DFT results

With DFT (PBEsol), we obtain for Li1 Pt1 Sn1 Zn1 in F-43m, no. 216 (remark: without LO-TO splitting) a highest-frequency Γ mode without LO–TO splitting of 329 cm-1.
With DFT (PBEsol), we obtain for As1 Ga1 In3 P3 in Pmm2, no. 25 (remark: without LO-TO splitting) a highest-frequency Γ mode without LO–TO splitting of 341 cm-1.
Calculations on Ag2 Cu2 La1 Lu1 Zn6 in Imm2, no. 44 (biaxially strained by -1.6% in the (010) plane) with DFT (PBEsol) (remark: without LO-TO splitting) yield a highest-frequency Γ mode without LO–TO splitting of 259 cm-1.
Calculations on Ga4PAs2Sb in I-42m with r2SCAN meta-GGA (remark: without LO-TO splitting) yield a highest-frequency Γ mode without LO–TO splitting of 350 cm-1.
With r2SCAN meta-GGA, we obtain for Hf3 Mn1 O1 in Pm-3m, no. 221 (remark: without LO-TO splitting) a highest-frequency Γ mode without LO–TO splitting of 516 cm-1.
With r²SCAN+D3(BJ), we obtain for S2 Si1 in Pna21, no. 33 (remark: without LO-TO splitting) a highest-frequency Γ mode without LO–TO splitting of 575 cm-1. Experimentally, S2 Si1 (bulk chain structure of edge-sharing tetrahedra, Ibam) has a highest zone-centre phonon of 630 cm⁻¹ (Raman).
Calculations on TiRh7 in Fm-3m (+2% biaxial strain in the (001) plane) with r2SCAN meta-GGA (remark: without LO-TO splitting) yield a highest-frequency Γ mode without LO–TO splitting of 248 cm-1.
Calculations on Ca1 Pd4 Y1 Zn2 in P-6m2, no. 187 with DFT (PBEsol) (remark: without LO-TO splitting) yield a highest-frequency Γ mode without LO–TO splitting of 215 cm-1.
With r2SCAN meta-GGA, we obtain for LuCoH6 in R-3m (+0.75% biaxial strain in the (0001) plane) (remark: without LO-TO splitting) a highest-frequency Γ mode without LO–TO splitting of 2074 cm-1.
With HSE06 hybrid DFT, we obtain for Ba1 Y1 Zn4 in Immm, no. 71 (remark: doubtful: it relaxed to a cell whose proportions differ from the given one's by over 8%; without LO-TO splitting) a highest-frequency Γ mode without LO–TO splitting of 161 cm-1.
With PET-OMAD-S (machine-learned potential), we obtain for Hf1 P2 Ru2 Zr1 in P-4m2, no. 115 (remark: without LO-TO splitting) a highest-frequency Γ mode without LO–TO splitting of 258 cm-1.
Calculations on Pt1 V2 in Fmmm, no. 69 (cell parameters taken from V2Ni) with HSE06 hybrid DFT (remark: without LO-TO splitting) yield a highest-frequency Γ mode without LO–TO splitting of 392 cm-1.